DFT results

Ca4SeSF4 [C2/m] | r2SCAN | cell volume per atom: 17.8 Å^3/atom
CsF₆HgNa [P3m1] | HSE06 (remark: without LO-TO splitting) | highest Γ-point phonon frequency: 471 cm-1
B₂GeO₆Zn [R-3] | HSE06 | computed energy band gap: 6.08 eV
AsB₂N [P-4m2] | rev-vdW-DF2 (remark: without LO-TO splitting) | highest Γ-point phonon frequency: 836 cm-1
CdIn2S4 [I-42m], +1.5% shear strain between [001] and [100] | PET-MAD-S 1.6 (machine-learned potential) | strain energy per atom: 0.364 meV per atom | shear stress τ: 0.303 GPa
Fe₂MnNi₃ [P2/m] | MEAM (force field) | lowest ω_opt(Γ) (< 0 if imaginary): 59.84 cm-1
Na2InGaS4 [I-4] | WC | average electron effective mass: 0.28 mₑ
NaBeSb [P63/mmc] | PBEsol | cell volume per atom: 22.7 Å^3/atom [experiment: volume = 23.10 Å³/atom (diffraction)]
MgZnTe2 [R3m] | r2SCAN | computed direct band gap: 1.867 eV
c-Zr3N4 [I-43d], +0.5% biaxial strain in the (110) plane | PET-OMat-S (machine-learned potential) (remark: without LO-TO splitting) | highest Γ-point phonon frequency: 633 cm-1
Lu₂NbO₈P [P-42m] | MACE-MPA-0+D3(BJ) (machine-learned potential) | cell volume per atom: 11.1 Å^3/atom
LaSc5Al4 [P4/mmm] | PET-OMat-S (machine-learned potential) | elastic stiffness c44: 62.05 GPa | VRH Poisson's ratio: 0.268 | polycrystalline P-wave velocity: 5.228 km/s | transverse sound velocity vt of the polycrystalline aggregate: 2.942 km/s | Debye temperature from elastic constants: 350.0 K
As₂B₃GaSb₂ [Cm] | r2SCAN | lowest ω_opt(Γ) (< 0 if imaginary): 50.50 cm-1
wurtzite BeO | MN12-SX | computed direct band gap: 9.590 eV [experiment: band gap = 10.6 eV (wurtzite)]
CdTe₃Zn₂ [P3m1] | optB88-vdW | computed energy band gap: 0.66 eV
Hf3Ga5 [Pmmm] | r2SCAN | lowest ω_opt(Γ) (< 0 if imaginary): 85.35 cm-1